## RuCoNi2Si8 (No. 10), -1.2% biaxial strain in the (001) plane
PBE results
volume per atom: 13.5 Å³/atom

## B2 PdAl, -0.5% biaxial strain in the (110) plane
PBEsol results
volume per atom: 14.1 Å³/atom

## CdMgTe2 (P3m1), -0.8% biaxial strain in the (0001) plane
PET-MAD-S 1.6 (machine-learned potential) results
volume per atom: 34.2 Å³/atom

## KCaCO3F (No. 187), -3.6% biaxial strain in the (0001) plane
PBEsol results
volume per atom: 13.4 Å³/atom
experiment: unstrained KCaCO3F (P-6m2): volume = 14.32 Å³/atom (293 K, diffraction)

## Pb5S2Se3 (No. 12)
PBEsol results
volume per atom: 27.2 Å³/atom

## rock-salt InP (Fm-3m)
PBE results
volume per atom: 21.3 Å³/atom
experiment: InP (F-43m): volume = 25.41 Å³/atom (diffraction)

## LiAsO3 (lithium metaarsenate) (No. 167), +1% biaxial strain in the (0001) plane
PBEsol results
volume per atom: 11.2 Å³/atom
experiment: unstrained LiAsO3 (R-3): volume = 9.48 Å³/atom (diffraction)

## ScN (P63/mmc)
BLYP results
volume per atom: 14.0 Å³/atom
experiment: ScN (Fm-3m): volume = 10.94 Å³/atom (diffraction)